DFT results

ZrSc₂SrO₆ (P3̄m1, No. 164) by optB88-vdW → theoretical energy gap 3.24 eV
Pt₅Se₆Te₄ (P3m1, No. 156) by HSE06+D3(BJ) → theoretical energy gap 0.00 eV
Ru₃Mn₃NbTa₂Ti₃ (Cmm2, No. 35) by SOGGA → theoretical energy gap 0.00 eV
BaMn2Pb2 (Fmmm) by r2SCAN → theoretical energy gap 0.00 eV
KAlC2O6 (R-3) by DD-r2SCANH → theoretical energy gap 9.38 eV
Al₄InSb₃As₂ (I4̄m2, No. 119) by r2SCAN → theoretical energy gap 1.36 eV
Al2NP (Pmn21), at 12 GPa by HSE06 → theoretical energy gap 0.90 eV
B₃PSb₂ (P3m1, No. 156) by mBJ → theoretical energy gap 0.59 eV
ZrYB₄ (P6/mmm, No. 191) by HSE06 → theoretical energy gap 0.00 eV
TiBaS₃ (Cmmm, No. 65), on the lattice of BaHfS3 by HSE06 → theoretical energy gap 0.75 eV [observed: unstrained TiBaS3 (hexagonal, P63cm): band gap 0.3 eV (approximate value)]
HgCd₂Se₃ (Cmc2₁, No. 36) by DD-r2SCANH → theoretical energy gap 1.18 eV
MoTiCN (R3̄m, No. 166), on the lattice of TiNbCN by AM05 → theoretical energy gap 0.00 eV
Al₆RhNi₃Nb₂ (I4mm, No. 107), at 10 GPa by HSE06 → theoretical energy gap 0.00 eV
Hg₃MgSSe₂Te (Cm, No. 8), +1.2% biaxial strain in the (100) plane by PBEsol0 → theoretical energy gap 1.20 eV
Heusler SnRh₂Mn (Fm3̄m, No. 225) by optPBE-vdW → theoretical energy gap 0.00 eV
Sr₆Te₂S₃Se (C2, No. 5) by r2SCAN → theoretical energy gap 2.34 eV
PdPtY₂P₂ (P6̄m2, No. 187) by HSE12s → theoretical energy gap 0.00 eV
AlN (R3m, No. 160), +1.6% uniaxial strain along [0001] by HSE06 → theoretical energy gap 5.14 eV [observed: unstrained AlN (phase not stated): band gap 6.2 eV (extrapolated to 0 K, Varshni fit)]
GaAlTe₅ (I4̄, No. 82) by PBEsol → theoretical energy gap 1.10 eV
NiRuZrSi₂ (I4̄m2, No. 119) by PBEsol+DMFT → theoretical energy gap 0.00 eV
TaNb₂HfN₄ (P3m1, No. 156), on the lattice of HfNb2VN4 by HSE12+SOC → theoretical energy gap 0.00 eV
w-BAs by DD-RSH-CAM → theoretical energy gap 1.81 eV [observed: BAs (F-43m): band gap 1.8 eV (approximate value)]
TiO2-II (Pbcn) by PBEsol+DMFT → theoretical energy gap 4.12 eV [observed: TiO2 (Pbcn): band gap 3.18 eV (powder, nanostructure, valence-loss EELS and UV-VIS diffuse reflectance)]
CsRbBr2 (P4/mmm), on the lattice of CsRbCl2 by r2SCAN+D4 → theoretical energy gap 5.41 eV